When a neutral missing Sn atom (VSn) in SiSn (Fmmm) (32-atom cell) is calculated with DFT (r2SCAN), the mean radial shift ⟨Δr⟩ of the defect's first neighbours (negative if inward) is -0.223 Å and the maximum host-atom displacement is 0.533 Å.

When Hg13Bi2Se9Te6 (Cm) (middle pair) is calculated with DFT (PBEsol) (remark: doubtful), the binding energy E_b of the defect pair (negative for attraction) is 0.173 eV.

We ran DFT (PBEsol) on a Ga dopant on a Sn site (GaSn) (next to 1 Ge and 3 Sn) in Sn5Ge7 (P3) (1 in 15) and found that its energy of substitution is -0.11 eV.

When a (001) slab of scheelite EuVO4 (8.5 Å film) is calculated with DFT (r2SCAN), the ionization potential is 7.29 eV.

We ran MACE-MPA-0 (machine-learned potential) on Sn2SeSO10 (C2) and found that its VRH shear modulus G is 29.21 GPa, its modulus of elasticity (Hill average) is 74.65 GPa, its maximum zone-centre vibrational frequency of the computational cell is 1015 cm^-1, its alloy formation enthalpy from the C2/c parent compounds SnSO5 and SnSeO5 is 5.224 meV atom⁻¹, its ν (Hill average) is 0.278 and its polycrystalline longitudinal elastic wave velocity v_l is 4.789 km s⁻¹.

When a neutral missing Mg atom (VMg) (site 5 of 5) in CaMg14Hf (P4/mmm) (32-atom cell) is calculated with HISS, the density of states N(E) averaged over approximately E_F ± 0.4 eV is 0.456 states/eV per atom.

When Hf3VZn8 (Cm) is calculated with PBEsol+DMFT, the largest persistent d-electron local moment in the paramagnet is 2.764 μ_B and the maximum equal-time d-shell moment is 3.136 μ_B.

We ran DFT (PBEsol) on V2WSi3Ge3 (C2) and found that its computed bandgap energy is 0.00 eV.

We ran r²SCAN+D3(BJ) on the (10-11) surface of PtCu6 (R-3m) (3.5 Å film) (remark: doubtful) and found that its density of states N(E) averaged over approximately E_F ± 0.2 eV is 0.245 states/eV per atom.

When TaNb7Ru (Imm2) is calculated with PET-OMat-S (machine-learned potential), the mean atomic volume is 17.7 Å3/atom.

We ran DFT (r2SCAN) on a La dopant on a Ca site (LaCa) (next to 4 Au and 3 Pt) in Ca2PtAu (Amm2) (1 in 12) and found that its energy of substitution is -0.39 eV.

We ran HISS on the (110) surface of Rb2PdF3Cl (Amm2) (8.9 Å film) and found that its electron affinity (EA) is 2.05 eV.

When Fe8Pt (I4/mmm) is calculated with vdW-DF2, the net magnetic moment μ is 2.08 μB per atom.

When SrSnO3 (Pnma) is measured, the volume is 13.13 Å³/atom (diffraction). We ran rigid-ion Morse (force field) on SrSnO3 (R-3c) and found that its mean atomic volume is 13.4 Å3/atom.

We ran AM05 on SrNiGe2 (P2/m) and found that its density of states N(E) averaged over approximately E_F ± 0.4 eV is 0.512 states/eV per atom.

Measurements on BiNbO4 (P-1) find an optical gap of 3.36 eV (at an unstated temperature, by diffuse reflectance, on a polycrystal). We ran hybrid DFT (HSE06) on Hf substituting for Nb (site 2 of 2) in BiNbO4 (P-1) (1 in 4) and found that its computed width of the largest electronic gap close to E_F is 2.538 eV, its computed energy gap between occupied and unoccupied states is 0.712 eV, its total spin moment m_s of the cell is 1 μ_B and its maximum spin magnetic moment on a single atom is 0.198 μ_B.

We ran r²SCAN+SOC on a (010) slab of Ca3Ir2Ge4 (C2/m) (4.3 Å film) (remark: doubtful) and found that its density of states N(E) averaged over approximately E_F ± 0.2 eV is 0.432 states/eV per atom.

We ran LAK on the (010) surface of YScInN3 (Pmmn) (11.8 Å film) and found that its electron affinity (EA) is 2.29 eV.

We ran AK13 on a neutral P vacancy (next to 4 In) in In7AlP4As4 (Cmm2) (32-atom cell) (remark: doubtful) and found that its total spin moment m_s of the cell is 0.335 μ_B and its maximum spin magnetic moment on a single atom is 0.058 μ_B.

When a (001) film of CsHg2GaSe4 (about 9 Å thick (on the ordered crystal's own axes), with Cd for the outermost Hg) is calculated with vdW-DF, the computed lowest direct bandgap is 1.809 eV.

When Pd4GeSe8 (R-3m) is calculated with HSE12, the density of states N(E) averaged over approximately E_F ± 0.4 eV is 0.341 states/eV per atom.

When the (100) surface of CaMgPt2Al (I-4m2) (6.1 Å film) is calculated with DFT (r2SCAN) (remark: doubtful), the density of states N(E) averaged over approximately E_F ± 0.2 eV is 0.304 states/eV per atom.

We ran DFT (r2SCAN) on a (100) slab of HgP2 (P43212) (7.9 Å film) and found that its electron affinity (EA) is 4.69 eV.

When SrCa3Ag8Al8 (I4mm) is calculated with DFT (r2SCAN), the E_form is -0.25 eV/atom.